crystal & symmetry & system & observed & theory & result \\
\hline
Na2SO & P-6m2 & at 5 GPa & - & DFT (PBE) & length of lattice vector a 4.037 angstrom; c lattice constant 8.952 angstrom; theoretical density 2.472 g/cc; mean nearest-neighbour distance 2.211 angstrom; average of the 7 shortest interatomic distances from the S site 2.590 angstrom \\
Tm2Ni7AsP3 & Pmn21 & - & - & DFT (PBE) & length of lattice vector a 3.704 angstrom; lattice parameter b 9.180 angstrom; c lattice constant 10.29 angstrom \\
Co$_{2}$Pd$_{3}$As & C2/m, monoclinic & - & - & DFT (PBE) & length of lattice vector a 5.305 angstrom; lattice parameter b 7.553 angstrom; c lattice constant 8.498 angstrom; conventional unit cell angle β 98.50 ° \\
MgCdZn$_{2}$O$_{4}$ & P3m1, trigonal & +1.5% biaxial strain in the (0001) plane & - & r2SCAN meta-GGA & length of lattice vector a 3.363 angstrom; c lattice constant 21.40 angstrom; theoretical density 5.252 g/cc; mean nearest-neighbour distance 2.008 angstrom; distance from cadmium to the closest atom in its first coordination shell 2.148 angstrom; distance from Cd to its farthest first-shell neighbor 2.237 angstrom \\
WMoS$_{4}$ & Pm, monoclinic & - & - & PBE+D3(BJ) & length of lattice vector a 5.465 angstrom; lattice parameter b 3.155 angstrom; c lattice constant 6.278 angstrom; theoretical density 6.540 g/cc; mean nearest-neighbour distance 2.402 angstrom; conventional unit cell angle β 106.9 ° \\
ZrTi2MoSi8 & C222 & -1.2% uniaxial strain along [001] & - & DFT (PBE) & length of lattice vector a 8.379 angstrom; lattice parameter b 8.696 angstrom; c lattice constant 4.784 angstrom; theoretical density 4.836 g/cc; mean nearest-neighbour distance 2.550 angstrom; distance from zirconium to the closest atom in its first coordination shell 2.655 angstrom \\
Fe$_{3}$Co$_{2}$Mn & P$\bar{3}$m1, trigonal & - & - & DFT (PBEsol) & length of lattice vector a 3.960 angstrom; c lattice constant 4.846 angstrom; theoretical density 8.585 g/cc; mean nearest-neighbour distance 2.420 angstrom; distance from cobalt to the closest atom in its first coordination shell 2.418 angstrom; distance from Co to its farthest first-shell neighbor 2.428 angstrom \\
chalcopyrite AgInSe2 & I-42d & at 1.5 GPa & AgInSe2 (chalcopyrite, I-42d) at ambient pressure: a = 6.102, c = 11.69 Å (298 K), density 5.81 g/cm³ (X-ray) & DFT (PBEsol) & length of lattice vector a 6.011 angstrom; c lattice constant 11.75 angstrom; theoretical density 5.953 g/cc; mean nearest-neighbour distance 2.582 angstrom \\
hcp La & P63/mmc & +1.6% biaxial strain in the (0001) plane & unstrained La (hcp, P63/mmc): density 6.17 g/cm³ & r2SCAN meta-GGA & length of lattice vector a 3.884 angstrom; c lattice constant 5.954 angstrom; theoretical density 5.930 g/cc; mean nearest-neighbour distance 3.727 angstrom; distance from lanthanum to the closest atom in its first coordination shell 3.727 angstrom; distance from La to its farthest first-shell neighbor 3.884 angstrom \\
tetragonal PbTiO3 & P4mm & +1.6% uniaxial strain along [110] & unstrained PbTiO3 (P4mm): density 7.9 g/cm³ (single crystal); unstrained PbTiO3 (tetragonal perovskite, P4mm): a = 3.905 Å (293 K) & DFT (PBEsol) & length of lattice vector a 3.909 angstrom; c lattice constant 4.101 angstrom; theoretical density 8.030 g/cc; mean nearest-neighbour distance 2.009 angstrom; distance from oxygen to the closest atom in its first coordination shell 1.783 angstrom; distance from O to its farthest first-shell neighbor 1.978 angstrom \\
Cd$_{2}$HgZnSe$_{4}$ & Cm, monoclinic & +2% biaxial strain in the (001) plane & - & DFT (PBE) & length of lattice vector a 14.57 angstrom; lattice parameter b 4.388 angstrom; c lattice constant 7.338 angstrom; theoretical density 5.822 g/cc; mean nearest-neighbour distance 2.600 angstrom; distance from mercury to the closest atom in its first coordination shell 2.722 angstrom \\
Li$_{2}$TaNbO$_{6}$ & R$\bar{3}$, rhombohedral & - & - & r2SCAN meta-GGA & length of lattice vector a 5.165 angstrom; c lattice constant 13.74 angstrom; theoretical density 6.021 g/cc; mean nearest-neighbour distance 1.983 angstrom \\
silica (SiO$_{2}$) & P1, triclinic & -1.2% biaxial strain in the (001) plane & unstrained SiO2 (α-tridymite, triclinic (pseudo-orthorhombic), P1): density 2.281 g/cm³ & DFT (PBEsol) & length of lattice vector a 4.879 angstrom; lattice parameter b 7.027 angstrom; c lattice constant 7.183 angstrom; theoretical density 1.952 g/cc; mean nearest-neighbour distance 1.620 angstrom; distance from silicon to the closest atom in its first coordination shell 1.608 angstrom \\
La$_{2}$AuAgAl$_{6}$ & P4mm, tetragonal & -2% uniaxial strain along [010] & - & DFT (PBEsol) & length of lattice vector a 4.300 angstrom; c lattice constant 11.03 angstrom; theoretical density 6.061 g/cc; mean nearest-neighbour distance 2.661 angstrom; distance from aluminum to the closest atom in its first coordination shell 2.496 angstrom; distance from Al to its farthest first-shell neighbor 2.693 angstrom \\
hexagonal tungsten mononitride & P$\bar{6}$m2, hexagonal & - & a = 2.89, c = 2.83 Å (diffraction), density 15940 kg/m³ (hexagonal) & DFT-LDA & length of lattice vector a 2.827 angstrom; c lattice constant 2.858 angstrom; theoretical density 16.61 g/cc; mean nearest-neighbour distance 2.169 angstrom; shortest interatomic distance involving W 2.169 angstrom \\
HfMoN$_{2}$ & P$\bar{6}$m2, hexagonal & -2% biaxial strain in the (0001) plane & - & DFT (PBEsol) & length of lattice vector a 2.916 angstrom; c lattice constant 5.625 angstrom; theoretical density 12.13 g/cc; mean nearest-neighbour distance 2.163 angstrom; distance from molybdenum to the closest atom in its first coordination shell 2.131 angstrom; distance from Mo to its farthest first-shell neighbor 2.131 angstrom \\
Al$_{2}$SeS & P$\bar{6}$m2, hexagonal & - & - & PBE+D3(BJ) & length of lattice vector a 3.639 angstrom; c lattice constant 15.97 angstrom; theoretical density 2.993 g/cc; mean nearest-neighbour distance 2.384 angstrom; distance from aluminum to the closest atom in its first coordination shell 2.339 angstrom; distance from Al to its farthest first-shell neighbor 2.570 angstrom \\
InAl$_{3}$Sb$_{4}$ & Pmm2, orthorhombic & -0.75% biaxial strain in the (100) plane & - & DFT (PBE) & length of lattice vector a 4.503 angstrom; lattice parameter b 8.889 angstrom; c lattice constant 6.262 angstrom; theoretical density 4.524 g/cc; mean nearest-neighbour distance 2.703 angstrom; distance from indium to the closest atom in its first coordination shell 2.827 angstrom \\
TaWS2Se2 & - & sheet & - & DFT (PBEsol) & length of lattice vector a 3.295 angstrom; lattice parameter b 5.703 angstrom; mean nearest-neighbour distance 2.454 angstrom; thickness excluding van der Waals radii 3.435 angstrom; distance from tungsten to the closest atom in its first coordination shell 2.396 angstrom; distance from W to its farthest first-shell neighbor 2.547 angstrom \\
beta-Fe$_{2}$PO$_{5}$ & - & - & a = 5.336, c = 12.457 Å (293 K, diffraction); Fe2PO5 (Pnma): density 4.18 g/cm³ (single crystal, direct density measurement) & r2SCAN meta-GGA & length of lattice vector a 5.340 angstrom; c lattice constant 12.49 angstrom; theoretical density 4.152 g/cc; mean nearest-neighbour distance 1.726 angstrom; distance from oxygen to the closest atom in its first coordination shell 1.529 angstrom; distance from O to its farthest first-shell neighbor 2.054 angstrom \\
ferroelectric LiNbO3 & R3c & -2% uniaxial strain along [1-100] & unstrained LiNbO3 (hexagonal, R3c): a = 5.147, c = 13.862 Å; unstrained LiNbO3 (trigonal, R3c): density 4.644 g/cm³ (293 K) & r2SCAN meta-GGA & length of lattice vector a 5.067 angstrom; c lattice constant 13.95 angstrom; theoretical density 4.692 g/cc; mean nearest-neighbour distance 1.903 angstrom; distance from oxygen to the closest atom in its first coordination shell 1.867 angstrom; distance from O to its farthest first-shell neighbor 2.267 angstrom \\
Sc$_{3}$NiGe$_{3}$ & Pnma, orthorhombic & - & - & DFT (PBE) & length of lattice vector a 11.94 angstrom; lattice parameter b 4.045 angstrom; c lattice constant 10.30 angstrom \\
3R-molybdenum disulfide & R3m, rhombohedral & -1% biaxial strain in the (0001) plane & unstrained MoS2 (3R, R3m): a = 3.17, c = 18.38 Å, density 5.0098 g/cm³ (single crystal) & PBE+D3(BJ) & length of lattice vector a 3.120 angstrom; c lattice constant 18.05 angstrom; theoretical density 5.238 g/cc; mean nearest-neighbour distance 2.392 angstrom; distance from sulfur to the closest atom in its first coordination shell 2.392 angstrom; distance from S to its farthest first-shell neighbor 2.393 angstrom \\
TaPbCSn & Pmm2 & at 10 GPa & - & DFT (PBE) & length of lattice vector a 3.082 angstrom; lattice parameter b 3.147 angstrom; c lattice constant 7.842 angstrom; theoretical density 11.33 g/cc; mean nearest-neighbour distance 2.323 angstrom; average of the 2 shortest interatomic distances from the Pb site 2.228 angstrom \\